Simulation summary

YB6 [Pm-3m]; DFT-r2SCAN; net magnetic moment μ 0.00 μB per atom
Ti8Nb [P6/mmm]; r2SCAN+rVV10; highest ⁹³Nb NQR transition frequency ν_NQR 0.57 MHz
GaAlO3 [R32]; DFT-HSE06; calculated minimum direct energy gap 6.18 eV; vs experiment: GaAlO3 (alloy, R-3c): band gap 6.45 eV (film, XPS energy-loss onset)
cadmium tetraphosphide (CdP4) [P2_1/c]; DFT-r2SCAN; E_form -0.14 eV/atom
Lu6WO12 [R-3]; r2SCAN+rVV10; atomic volume 12.8 Å³ per atom
Fe6CoGe [P4/mmm]; r2SCAN, from the optical spectrum; plasma frequency of the Drude term 5.39 eV
Ti3GaO [Cmcm]; DFT-r2SCAN; modulus of rigidity 82 GPa; Young's modulus (Y) 211 GPa
BaAgBiSe3 [P21/c]; DFT-HSE06; calculated energy band gap 2.23 eV
Sr4Sn3O10 [I4/mmm]; r2SCAN+rVV10; compression modulus 151 GPa
Mg2InPN4 [Pmn2_1], temperature: 300, mass of: Mg, mass: 65.4; Boltzmann equation in r2SCAN, with Mg's mass set to 65.4; wave-like tunneling fraction of the lattice thermal conductivity at 300 K from the Boltzmann transport equation in r2SCAN with the mass of one element altered 0.50 %; 4-phonon to total scattering rate ratio τ_4ph⁻¹/τ_tot⁻¹ for heat-carrying modes with one element's mass rescaled (phonon BTE, r2SCAN, 300 K) 2.9 %; Λ50 at 300 K (phonon BTE, r2SCAN, mass of one element changed) 435.6 nm; a-axis lattice thermal conductivity κ_lat at 300 K with mass substitution on one element (r2SCAN, phonon BTE) 33.13 W/m-K; b-axis lattice thermal conductivity at 300 K (BTE, r2SCAN) with the atomic mass of one element changed 27.27 W/m-K; lattice thermal conductivity along the c axis at 300 K (BTE, r2SCAN, one element's mass modified) 35.43 W/m-K
FeCoB [Fmmm], (131) surface; DFT-r2SCAN; surface energy γ 2.56 J/m²
Li3LuO3 [R-3]; Boltzmann equation in r2SCAN; proportion of the phonon thermal conductivity due to interband tunnelling at 300 K in r2SCAN 10.6 %; max-to-min anisotropy ratio of the phonon thermal conductivity at 300 K from r²SCAN BTE calculations 1.18; 300 K lattice thermal conductivity (LTC) in the lowest-κ direction from r2SCAN Boltzmann transport calculations 4.02 W/m-K; r2SCAN average phonon linewidth-to-frequency ratio at 300 K 3.7 %; average κL at 300 K (BTE, r2SCAN) 4.52 W/m-K
MgZn3Te4 [I-42m]; DFT-r2SCAN; modulus of rigidity 21 GPa; Young's modulus (Y) 55 GPa
Pd5Ag2Sb [I4/mmm]; DFT-r2SCAN; E_form -0.25 eV/atom
AsIO5 [C2/c]; DFT-HSE06; calculated energy band gap 3.05 eV
yttrium phosphate (YPO4) [P2_1/c]; DD-r2SCANH with spin-orbit coupling; minimum direct energy gap less the fundamental gap with the dielectric-dependent hybrid DD-r²SCANH 0.01 eV
AgHg2InS4 [Pmn2_1]; DFT-r2SCAN; theoretical density 6.16 g cm⁻³; E_hull (compound itself excluded from the hull) 18 meV/atom; E_coh 2.64 eV/atom
(010)-oriented Sr2CaWO6 surface [Pmmn]; DFT-r2SCAN (remark: perhaps lowered by a distortion); surface energy γ 0.87 J/m²
La3IrSn [Pnma]; DFT-r2SCAN; ratio of the two largest principal plasma energies (smaller/larger) 0.97; solar absorptance of a flat surface 50 %; luminous transmittance in daylight (10 nm film) 28 %; plasmonic quality factor −ε1/ε2 at 633 nm 0.00; power reflection coefficient at 633 nm 49 %; variation of reflectance R with polarisation at 633 nm 4 points
VNi15Al4 [P4/mmm]; DFT-r2SCAN; modulus of rigidity 107 GPa; Young's modulus (Y) 274 GPa
Cu2GaAlSe2S2 [C2]; a fit to the RPA's screening (on r2SCAN's bands); inverse screening length μ 1.25 Å⁻¹
germanium diselenide (GeSe2) [R-3m], temperature: 300; Boltzmann equation in the hybrid HSE06+D3; mean relative phonon linewidth at 300 K (BTE, HSE06) 2.69 %; ratio of coherences' conductivity κC to total lattice thermal conductivity at 300 K (Boltzmann equation, HSE06) 3.58 %
Sr2PrInTe5 [Cmc2_1]; r2SCAN+rVV10; lightest principal electron mass 0.17 m_0; maximum directional electron effective mass 10.97 m_0; electron density-of-states effective mass 0.55 m_0; vertical energy gap from the conduction band edge to the next band up 0.23 eV; smallest vertical gap to the next band up among states near the conduction band edge 0.16 eV; energy of the lowest opposite-spin conduction state above the conduction band minimum 0.00 eV
orthorhombic CaVO3; DFT-HSE06; calculated energy band gap 1.66 eV